Calculated properties

monoclinic ordered Mg0.5Zn0.5O [C2/m, #12] / r²SCAN / theoretical smallest direct gap 2.922 eV; vs experiment: Mg0.5Zn0.5O (alloy, P63mc): band gap 4.5 eV (film)
antifluorite CMg2 / HSE / theoretical smallest direct gap 2.357 eV / reciprocal of the direction-averaged inverse hole effective mass 0.375 mₑ
C6H12N2O8 [P-1], at 2 GPa / HSE06+D3 / theoretical smallest direct gap 5.720 eV
hexagonal LiO [P63/mmc, #194], +1.5% [1-100] uniaxial strain, lateral dimensions fixed / HSE / theoretical smallest direct gap 4.633 eV / median photon energy hν for optical transitions 12.75 eV / strain energy 0.739 meV/atom / uniaxial tensile stress (negative in compression) 2.537 GPa; vs experiment: unstrained LiO (P63/mmc): optical gap 3.0 eV (powder, 295 K, UV/Vis diffuse reflectance)
tetragonal ordered Si0.3Ge0.7 [I-4m2, #119] / r²SCAN / theoretical smallest direct gap 0.559 eV
monoclinic BiK2O4Sb [C2, #5] / evGW0@PBEsol / theoretical smallest direct gap 3.128 eV
anorpiment (As2S3) [P-1, #2], at a pressure of 2 GPa / HSEsol / theoretical smallest direct gap 2.577 eV / median photon energy hν for optical transitions 5.773 eV; vs experiment: As2S3 (phase not stated) at ambient pressure: smallest direct gap 2.8 eV (single crystal, absorption)
monoclinic C4H6O2 [P21/c, #14] / DD-RSH-CAM / theoretical smallest direct gap 7.138 eV